Computed values

Y$_2$VSbO$_8$ [No. 119]; DD-RSH-CAM; computed smallest direct gap: 6.656 eV
Sr2AgO2I [R-3m], on the lattice of Sr2AgO2Br; GW (G₀W₀@r²SCAN); computed smallest direct gap: 4.145 eV
KAgTe [No. 129]; HSE06 hybrid DFT; computed smallest direct gap: 1.589 eV
ordered ZnTe$_{0.5}$Se$_{0.5}$ [No. 8], under biaxial strain of +0.8% in the (001) plane; HSE06 hybrid DFT; computed smallest direct gap: 2.060 eV [experimental value: unstrained ZnTe0.5Se0.5 (alloy, F-43m): band gap 2.3 eV]
Li$_3$AgCl$_4$ [No. 160], under biaxial strain of +2% in the (0001) plane; r2SCAN meta-GGA; computed smallest direct gap: 3.176 eV
K2AgIrCl6 [P-3m1]; DFT (PBEsol); computed smallest direct gap: 1.856 eV
AgCuAl$_2$Te$_4$ [No. 82]; HSE06 hybrid DFT; computed smallest direct gap: 2.074 eV
alpha-WO$_3$ [No. 129]; AM05; computed smallest direct gap: 0.555 eV [experimental value: WO3 (P21/c): smallest direct gap 3.5 eV (direct optical gap, photoelectrochemical)]
Ca$_6$ZrSe$_8$ [No. 225], under biaxial strain of -1.5% in the (001) plane; HSE06 hybrid DFT; computed smallest direct gap: 2.511 eV; energy relative to the unstrained cell: 4.371 meV/atom; mean in-plane stress, positive in tension: -1.769 GPa
ordered In$_{0.5}$Ga$_{0.5}$SeI [No. 8], under biaxial strain of -1.5% in the (010) plane; rVV10; computed smallest direct gap: 0.706 eV
Na$_2$Ga$_2$OSe$_3$ [No. 5], +0.5% [010] uniaxial strain; TASK; computed smallest direct gap: 3.691 eV
SrZrSeO$_6$ [No. 149], at the lattice parameters of SrZrTeO$_6$; HSE12s; computed smallest direct gap: 3.845 eV
RbCuS [No. 194]; HSE03; computed smallest direct gap: 1.314 eV; hole mass (harmonic mean over directions): 0.362 m_e; shear modulus (Hill average): 25.66 GPa; Young's modulus (Hill average): 63.58 GPa; elastic constant C11: 97.39 GPa; elastic constant C12: 31.53 GPa
Ga$_4$BP$_5$ [No. 119]; HSEsol; computed smallest direct gap: 1.339 eV
Ag$_3$AsSe$_4$ [No. 215], under biaxial strain of -1.6% in the (111) plane; HSE06 hybrid DFT (remark: doubtful); computed smallest direct gap: 0.685 eV
ordered GaSe$_{0.5}$S$_{0.5}$ [No. 156], +1.5% [1-100] uniaxial strain, lateral dimensions fixed; r²SCANh; computed smallest direct gap: 2.177 eV
ZnGa2GeN4 [Pmm2]; HSE06 hybrid DFT; computed smallest direct gap: 1.830 eV [experimental value: ZnGa2GeN4 (alloy, P63mc): band gap 3.02 eV]
ZnSiN2 [I-42d], +2% biaxial strain in the (110) plane; HISS; computed smallest direct gap: 5.517 eV; energy relative to the unstrained cell: 11.98 meV/atom; mean in-plane stress, positive in tension: 9.306 GPa
Y$_2$W$_2$S$_9$ [No. 2]; HISS; computed smallest direct gap: 1.349 eV
β-Y$_2$Si$_2$O$_7$ [No. 12], under biaxial strain of +2% in the (001) plane; HISS; computed smallest direct gap: 7.253 eV
TeBiI [No. 156]; DD-RSH-CAM; computed smallest direct gap: 1.774 eV [experimental value: TeBiI (P-3m1): band gap 0.38 eV]
Ca$_2$SrWO$_6$ [No. 12]; r²SCAN+D3(BJ); computed smallest direct gap: 3.407 eV
monoclinic NiP$_2$, under biaxial strain of +3% in the (010) plane; revTPSS; computed smallest direct gap: 0.412 eV [experimental value: unstrained NiP2 (C2/c): optical gap 0.73 eV (298 K)]
Sr6SeSTe4 [C2/m]; HSE06 hybrid DFT; computed smallest direct gap: 2.649 eV
MgHgZn2S4 [R3m], +1.2% biaxial strain in the (0001) plane; DD-RSH-CAM; computed smallest direct gap: 2.464 eV
MgCaO$_2$ [No. 166], under biaxial strain of -2.4% in the (0001) plane; HSE06 hybrid DFT; computed smallest direct gap: 6.304 eV
ordered BeS$_{0.5}$Se$_{0.5}$ [No. 115], external pressure of 4 GPa; PBEsol+D3(BJ); computed smallest direct gap: 3.878 eV
LaAgCdP2 [P3m1], on the lattice of LaAgCdAs2; HSE06 hybrid DFT; computed smallest direct gap: 1.340 eV
Ba$_2$GeO$_4$ [No. 139], at the lattice parameters of Ba$_2$SnO$_4$; HSE06 hybrid DFT; computed smallest direct gap: 3.932 eV
SnSi4 [C2/m]; GW (G₀W₀@r²SCAN); computed smallest direct gap: 1.001 eV
Zn$_6$S$_4$SeTe [No. 156]; r2SCAN meta-GGA; computed smallest direct gap: 0.694 eV
B$_7$N$_5$P$_2$ [No. 119]; vdW-DF-cx; computed smallest direct gap: 1.141 eV